Simulation summary

- tetragonal Rb2AlH5 (P4/mmm): PBEsol volume 16.8 Å³/atom
- monoclinic Nb3C2 (C2/m): PBEsol elastic Debye temperature 579.5 K
- orthorhombic MgInNO (Pmc2_1): r2SCAN lowest optical phonon at the zone centre (negative if imaginary) 80.83 cm⁻¹
- tetragonal Sc2Hf2BiSb (I4mm): PET-OMat-S (machine-learned potential) energy of formation -0.50 eV/atom
- orthorhombic InGaAlN3 (Pmm2): PET-OMat-S (machine-learned potential) lowest optical phonon at the zone centre (negative if imaginary) 84.88 cm⁻¹, mean lattice thermal conductivity at 300 K 54.06 W/(m K), mean lattice thermal conductivity at 300 K with a single isotope of each element 55.32 W/(m K)
- hexagonal Hf4InPC2 (P-6m2): PBEsol (remark: without LO-TO splitting) top optical phonon 574 cm-1
- rhombohedral HgSiF6 (R-3): HSE06 bulk modulus 20 GPa
- Ti3TaIn2C2 (P3m1): PET-MAD-S 1.6 (machine-learned potential) energy of formation -0.76 eV/atom
- tetragonal MoPt2Ni (P4/mmm): LDA density of states within about 0.2 eV of the Fermi level 1.577 states/eV per atom, mean Fermi velocity 2.663 10⁵ m/s, largest spin moment on one atom 0.000 μB
- rhombohedral Pb4HgSe2Te3 (R3m): HSE06 energy of formation -0.41 eV/atom
- tetragonal In2AlAs2Sb (I-4m2): vdW-DF-cx (remark: doubtful: it includes the strain energy of another functional's geometry) energy of formation -0.18 eV/atom
- ScHfSnN (P-3m1): rev-vdW-DF2 volume 16.7 Å³/atom
- orthorhombic InAl2NSb2 (Imm2): PET-MAD-S 1.6 (machine-learned potential) volume 23.3 Å³/atom
- tetragonal CoPt3 (I4/mmm): PET-OMat-S (machine-learned potential) volume 14.6 Å³/atom; vs experimental value: CoPt3 (Pm-3m): volume = 14.06 Å³/atom (diffraction)
- ilmenite-type NaMnCl3, biaxially strained by +1.5% in the (11-20) plane: r2SCAN lowest optical phonon at the zone centre (negative if imaginary) 86.51 cm⁻¹
- rhombohedral Hf2Mn3Fe (R-3m): SevenNet-l3i5 (machine-learned potential) energy of formation -0.31 eV/atom